Calculated properties

## cubic CaTlCl3 [Pm-3m], constrained to the CsCaCl3 lattice
HSE06 results
calculated direct gap Eg,dir: 5.323 eV

## cubic MgRbF3 [Pm-3m]
LDA results
ΔHf: -3.50 eV per atom

## rhombohedral NbZrC2 [R-3m]
PBE results
density ρ: 7.186 g/cm³
average distance from each atom to its closest neighbor: 2.274 angstrom
cell length a: 3.235 angstrom
avg. NN distance at the Zr site (6 neighbors): 2.327 angstrom

## Re6InGeC2 [P4/mmm]
PBEsol results
mean atomic volume: 13.7 Å^3/atom

## 1T-PdSe2 [P-3m1], under an applied pressure of 3 GPa
LDA results
N(E) within ~0.2 eV of EF: 0.428 states/eV per atom

## hexagonal Nb2MoCN2 [P-6m2]
PBE results
remark: doubtful: it includes the strain energy of another functional's geometry
ΔHf: -0.64 eV per atom

## orthorhombic GaPtMn2 [Pmmm]
TPSS results
remark: doubtful: it includes the strain energy of another functional's geometry
ΔHf: -0.30 eV per atom

## rhombohedral AlGa6Sb7 [R3m]
PBE results
ΔHf: -0.16 eV per atom

## orthorhombic NiIrGe2 [Pmn21], -1% (001) biaxial strain
PET-OMat-S (machine-learned potential) results
energy difference ΔE with respect to the unstrained lattice: 2.217 meV/atom
average in-plane stress (σxx + σyy)/2 (tensile > 0): -2.358 GPa

## CuAu-ordered Ga2SbAs
PBE results
cell length a: 4.240 angstrom
unit-cell parameter c: 5.990 angstrom
density ρ: 5.184 g/cm³
average distance from each atom to its closest neighbor: 2.569 angstrom
minimum first-shell distance around Sb: 2.652 angstrom
d_max from Sb to its first coordination shell: 2.652 angstrom

## monoclinic NiCuCoRh [C2]
PBE results
N(E) within ~0.4 eV of EF: 1.286 states/eV per atom
electron spin polarization in an energy window around EF: -48.80 %
maximum local spin moment: 1.916 μ_B
total energy with respect to the Pmm2 configuration with 50% unlike-atom pairs: -17.41 meV/atom

## ScSbSeTe2 [R3m], -1% biaxial strain in the (0001) plane
PBE+D3(BJ) results
energy difference ΔE with respect to the unstrained lattice: 1.560 meV/atom
average in-plane stress (σxx + σyy)/2 (tensile > 0): -0.885 GPa

## SnSc2Te4 [I-4m2]
PET-OMAD-S (machine-learned potential) results
elastic stiffness c44: 16.60 GPa
Hill-averaged Poisson ratio: 0.255
longitudinal wave speed cL in a polycrystal: 3.819 km s⁻¹
aggregate shear-wave velocity VS: 2.191 km s⁻¹
θD from elastic constants: 233.4 K

## zinc-blende GaAs [F-43m], -1% biaxial strain in the (001) plane
GFN1-xTB (tight binding) results
mean atomic volume: 23.8 Å^3/atom
measured: unstrained GaAs (F-43m): volume = 22.59 Å³/atom (diffraction)

## tetragonal TaSiC2 [P-4m2]
PBE results
density ρ: 7.747 g/cm³
average distance from each atom to its closest neighbor: 1.976 angstrom
cell length a: 3.228 angstrom
unit-cell parameter c: 4.794 angstrom
avg. NN distance at the Ta site (4 neighbors): 2.087 angstrom

## Ti3WSi8 [Amm2]
PET-OMat-S (machine-learned potential) results
mean atomic volume: 14.3 Å^3/atom

## tetragonal TiZrC2 [P4/mmm]
PW91 results
ΔHf: -0.84 eV per atom

## In6TeSe3S2, isolated sheet
PET-OMat-S+D3(BJ) (machine-learned potential) results
mean 2D Young's modulus: 46.01 N/m

## tetragonal CoMnSr2O6 [P4/mmm]
PET-OMat-S (machine-learned potential) results
bulk elastic modulus: 122 GPa

## InTe [P63/mmc]
GW (G0W0@PBE) results
remark: doubtful: the step to a band edge, which was taken from another method's bands, may not hold here
calculated energy gap: 0.68 eV
measured: InTe (P63/mmc): band gap = 1.8 eV (film, 2 layers, scanning tunnelling spectroscopy)

## monoclinic Al5InPAs5 [Cm]
MACE-MPA-0 (machine-learned potential) results
remark: without LO-TO splitting
highest-frequency Γ mode without LO–TO splitting: 385 cm⁻¹

## trigonal AlCu2ScO4 [P-3m1]
PBEsol results
bulk elastic modulus: 160 GPa

## TiCoNiSi6 [P3m1], +3% shear strain between [0001] and [11-20]
PBEsol results
calculated energy gap: 0.00 eV

## trigonal HgCdSSe [P3m1], uniaxial strain ε = -1.6% along [0001]
PBEsol results
wavenumber of the lowest-lying optical phonon at the Brillouin zone centre (negative if imaginary): 25.92 cm⁻¹

## hexagonal MoNbS2Se2 [P-6m2], +1.5% (0001) biaxial strain
rev-vdW-DF2 results
mean atomic volume: 20.3 Å^3/atom

## trigonal CoFe5 [P-3m1]
LDA results
net magnetization: 2.33 μB per atom

## cubic ReMgSr2O6 [Fm-3m]
MACE-MPA-0 (machine-learned potential) results
mean atomic volume: 12.8 Å^3/atom
measured: ReMgSr2O6 (I4/mmm): volume = 12.30 Å³/atom (diffraction)

## tetragonal Ti2BaSrO6 [P4/mmm], biaxially strained by +2% in the (001) plane, cell otherwise fixed
PET-OMat-S (machine-learned potential) results
energy difference ΔE with respect to the unstrained lattice: 11.64 meV/atom
average in-plane stress (σxx + σyy)/2 (tensile > 0): 6.957 GPa

## rhombohedral HfSSe [R3m], uniaxial strain ε = +1% along [1-100]
PBE+D3(BJ) results
calculated direct gap Eg,dir: 0.320 eV

## orthorhombic CoCrB2 [Amm2]
WC results
calculated energy gap: 0.00 eV

## rhombohedral CSi7 [R3]
PBEsol results
mean atomic volume: 15.6 Å^3/atom

## rhombohedral GaIn2LuO6 [R3]
PBE results
density ρ: 7.543 g/cm³
average distance from each atom to its closest neighbor: 2.081 angstrom
cell length a: 5.471 angstrom